Simulation summary

r²SCAN run on rutile zinc difluoride (space group P42/mnm) (remark: of the electrons alone, at long wavelengths) finished: index of refraction (n) = 1.55, birefringence δ = 0.0317 [experimental value: refractive index 1.497 (rutile, single crystal)]
r²SCAN0 run on α-phosphorus sesquisulfide finished: computed minimum direct band gap = 4.52 eV
AM05 run on brucite magnesium dihydroxide finished: computed minimum direct band gap = 4.35 eV
r²SCANh run on Ba3Gd2P4S16 (space group Pbcn) finished: mean atomic volume = 25.6 Å^3/atom [experimental value: volume 24.87 Å³/atom (293 K, diffraction)]
r²SCAN0 run on potassium tetrasilicate (space group P63/m) finished: computed minimum direct band gap = 8.28 eV
r²SCAN0 run on MgNb2O6 (space group Pbcn) finished: computed minimum direct band gap = 6.41 eV [experimental value: optical gap 4.2 eV (single crystal, 15 K, optical absorption edge)]
G0W0@r²SCAN, plus r²SCAN's shift by spin-orbit coupling run on 2H-molybdenum diselenide (space group P63/mmc), after r2SCAN+rVV10 structural relaxation finished: computed minimum direct band gap = 1.71 eV [experimental value: smallest direct gap 1.57 eV (300 K, A exciton transition energy, exciton binding not added)]
RPBE run on RDP (RDP) (space group I-42d) finished: mean atomic volume = 14.8 Å^3/atom [experimental value: RbH2PO4 (Fdd2): volume 13.04 Å³/atom (diffraction)]